formula, symmetry, case, theory, remark, result, expt.
Sn4Ir5Hf, "P4/mmm, No. 123", -, r2SCAN meta-GGA, doubtful, electronic DOS in a window of about ±0.2 eV centered on the Fermi energy 0.568 states/eV per atom, -
CoRhRu, "Pmm2, No. 25", -, PET-OMat-S (machine-learned potential), without LO-TO splitting, highest phonon wavenumber at q = 0 (without LO–TO splitting) 213 1/cm, -
Mo2Y2O7, "Fd-3m, No. 227", at a pressure of 15 GPa, PET-OMat-S (machine-learned potential), -, mean atomic volume 11.8 Å3/atom, Mo2Y2O7 (Fd-3m) at ambient pressure: volume 12.17 Å³/atom (diffraction)
AlGa2B2N5, "R3m, No. 160", at a pressure of 6 GPa, r2SCAN meta-GGA, -, cell parameter a 2.918 Å; c-axis lattice parameter 35.87 Å; crystallographic density D_x 4.862 g/cm^3; mean NN distance 1.686 Å; min. N–1NN distance 1.492 Å; maximum distance from N to its first-shell neighbors 1.918 Å, -
CuScZr, "P4/nmm, No. 129", -, SevenNet-l3i5 (machine-learned potential), without LO-TO splitting, highest phonon wavenumber at q = 0 (without LO–TO splitting) 197 1/cm, -
Mg2PbSnSe2Te2, "P3m1, No. 156", -, DFT (PBEsol), -, effective mass of electrons 0.31 m₀, -
Ga2InP2Sb, "Imm2, No. 44", -, r2SCAN meta-GGA, -, mean atomic volume 24.5 Å3/atom, -
Al2VTi3N2, "P-6m2, No. 187", -, DFT (PBEsol), -, mean atomic volume 12.5 Å3/atom, -
tetragonal WBaO4, -, biaxially strained by -2% in the (100) plane, r2SCAN meta-GGA, -, energy difference ΔE with respect to the unstrained lattice 3.637 meV per atom; direction-averaged in-plane stress σ_ip (positive for tension) -1.528 GPa, -
Ti2CoRuSi2, R3m, -, DFT (PBEsol), -, calculated energy band gap 0.00 eV, -
PrScSb, I4/mmm, -, r2SCAN meta-GGA, -, mean atomic volume 28.5 Å3/atom, -
Ba2Zn2GeSn, "P-6m2, No. 187", -3% uniaxial strain parallel to [0001], r2SCAN meta-GGA, -, electronic DOS in a window of about ±0.2 eV centered on the Fermi energy 0.180 states/eV per atom; uniaxial tensile stress (negative in compression) -1.470 GPa, -
Na2SiMoN4, "I-4, No. 82", "(001) biaxial strain, ε_∥ = +4.5%, ε_⊥ = 0", DFT (PBEsol), -, energy difference ΔE with respect to the unstrained lattice 26.46 meV per atom; direction-averaged in-plane stress σ_ip (positive for tension) 6.174 GPa, -
Pb3SSe2, "P-3m1, No. 164", biaxially strained by +1.5% in the (0001) plane, PET-MAD-S 1.6 (machine-learned potential), -, lowest optical phonon frequency at Γ (imaginary shown as negative) 35.34 1/cm, -
MoF6, "P-31m, No. 162", at a pressure of 2 GPa, HSE06+D3, doubtful: two programs disagree under rev-vdW-DF2, cell parameter a 4.844 Å; c-axis lattice parameter 4.564 Å; relative volume variation -13.06 %, -
Al8PtCuGd2Ge4, "C2/m, No. 12", -, r2SCAN meta-GGA, -, E_f -0.58 eV/atom, -
AlCuW, "Imma, No. 74", -, HSE06 hybrid DFT, doubtful: it includes the strain energy of another functional's geometry, E_f -0.06 eV/atom, -
Cr2MoC, "Cmcm, No. 63", +0.75% uniaxial strain parallel to [100], TM, -, electronic DOS in a window of about ±0.2 eV centered on the Fermi energy 0.733 states/eV per atom, -
Zr2AlAgO6, "Pmm2, No. 25", -, HSE06@PBE, -, "calculated direct gap E_g,dir 3.167 eV", -
AuAg4CuSn4, Pm, +1% biaxial strain in the (001) plane, DFT (PBEsol), -, mean atomic volume 20.8 Å3/atom, -
ordered Sn0.25Si0.75O2, "C2, No. 5", -, N12, -, mean atomic volume 16.8 Å3/atom, -
Mo2NbO6, "P42/mnm, No. 136", biaxially strained by -1.5% in the (100) plane, r2SCAN meta-GGA, -, mean atomic volume 11.3 Å3/atom, -
SrAsH, "R3m, No. 160", -, PBEsol+D3, -, mean atomic volume 20.9 Å3/atom, -
BaCuSF, P4/nmm, -, DFT (PBEsol), -, orientationally averaged effective hole mass (harmonic average) 0.876 m₀, -